BiIn3Te6 (P21/m); r²SCAN+rVV10; formation energy with respect to competing phases: 21 meV per atom
orthorhombic MnFeF5 (No. 51); r²SCAN+U; V/N: 13.3 Å³ per atom
monoclinic Mg3WO6 (No. 14); r²SCANh; V/N: 10.1 Å³ per atom
BaSbS2F (Pnma), light: 638, lifetime: 1, gap: HSE06, bands: semilocal, shift: 0.8; a photovoltaic cell's simulation (drift-diffusion from r²SCAN and HSE06, with an input set by hand) (remark: with an input set by hand); monochromatic cell efficiency η at 638 nm: 45.3 %; Voc (638 nm laser): 1.22 V; J_sc/P_in (638 nm laser): 490 mA/W; fill factor (FF) under a 638 nm laser: 76 %
tetragonal Fe2Al2Si3 (No. 139); DFT-r2SCAN; largest local moment: 0.62 Bohr magnetons; magnetization: 0.00 T; modulus of the electron spin polarization P(E_F): 0.00 %; FM stabilisation energy against the most favourable competing order: -20 meV per magnetic atom
monoclinic LiAlH4 (No. 10), spin-unpolarized; r²SCAN+rVV10; ΔE_f: -0.20 eV/atom [measured: LiAlH4 (P21/c): formation enthalpy = -28.5 kcal/mol (298 K)]
Rb2PdCr2Te4 (Fmmm); HSEsol; computed E_g: 1.28 eV
orthorhombic Bi2ZrO5 (No. 62); r²SCAN+rVV10; calculated density: 8.48 g/cm3; E_coh per atom: 5.38 eV/atom
orthorhombic WNi3 (No. 59), spin-unpolarized; DFT-r2SCAN; calculated density: 12.91 g/cm3; E_coh per atom: 5.55 eV/atom; DOS(E_F): 0.631 per eV per atom
Li2CrNbO4 (P63/mmc); DFT-r2SCAN; modulus of rigidity: 99 GPa; Young's modulus: 245 GPa
monoclinic CuFe2Cl6 (No. 9); r²SCAN+U+rVV10; ΔE_f: -0.95 eV/atom
hexagonal BaZnTi2N4 (No. 178); DFT-r2SCAN; ΔE_f: -1.28 eV/atom
triclinic Y2TaTe5 (No. 2); r²SCAN+rVV10; ΔE_f: -1.10 eV/atom
FeMoSi2N4F2 (Cm); r²SCAN+rVV10; V/N: 10.7 Å³ per atom
hexagonal YCuZn4 (No. 187); the RPA on the bulk modulus (on r²SCAN's orbitals); B_RPA: 93 GPa
orthorhombic CuAlS2 (No. 33); DFT-HSE06; V/N: 18.7 Å³ per atom [measured: CuAlS2 (I-42d): volume = 18.38 Å³/atom (diffraction)]
monoclinic C2OF6 (No. 5); DFT-HSE06; computed lowest direct bandgap: 10.94 eV
PdVSe4 (P63/mmc); DFT-r2SCAN; ΔE_f: -0.52 eV/atom
LiBC (P-6m2), (0001) surface; DFT-r2SCAN; specific surface energy: 1.18 J/m^2
monoclinic BiAlRuTe5 (No. 12); r²SCAN+rVV10; ΔE_f: -0.32 eV/atom
CaBe4SiP2 (R-3m); DFT-r2SCAN; modulus of rigidity: 72 GPa; Young's modulus: 170 GPa
orthorhombic Eu2Y2Se5 (No. 55); DFT-r2SCAN; calculated density: 5.73 g/cm3; formation energy with respect to competing phases: 21 meV per atom; E_coh per atom: 5.05 eV/atom; DOS(E_F): 0.17 per eV per atom
wurtz-stannite Ag2ZnSiS4; HSE06 with spin-orbit coupling; E_g,dir − E_g (HSE06+SOC): 0.00 eV; E_g(HSE06) − E_g(HSE06+SOC): 0.00 eV
Mn2VS4 (P-1); r²SCAN+rVV10; ΔE_f: -1.07 eV/atom
Ni2CrRuO6 (R-3); r²SCAN+U; magnetic moment per atom: 0.40 μB per atom
triclinic Tl4Sb4TeS7 (No. 1); vdW-DF-cx; V/N: 27.6 Å³ per atom
zinc-blende ZnS (F-43m); DFT-r2SCAN; V/N: 19.6 Å³ per atom [measured: volume = 19.84 Å³/atom (diffraction)]
tetragonal MnFe (No. 129); DFT-r2SCAN; bulk modulus K: 89 GPa
tetragonal AuSiP2 (No. 122); a learned potential, on a structure that the potential relaxed and DFT didn't; volume after relaxation with a machine-learning interatomic potential instead of DFT: 19.17 Å³ per atom; MLIP formation energy (MLIP-relaxed structure, no DFT relaxation): -0.004 eV/atom; ML-potential decomposition energy (negative if stable, structure relaxed by the potential and not by DFT): 130 meV per atom
LuGaO (P42/mmc); DFT-r2SCAN; calculated density: 8.63 g/cm3; formation energy with respect to competing phases: 182 meV per atom; E_coh per atom: 5.52 eV/atom; DOS(E_F): 0.24 per eV per atom
monoclinic ScCoNi3As4 (No. 14); r²SCAN+rVV10; ΔE_f: -0.53 eV/atom
CrFe3As3 (C2/m); r²SCAN+rVV10; V/N: 14.6 Å³ per atom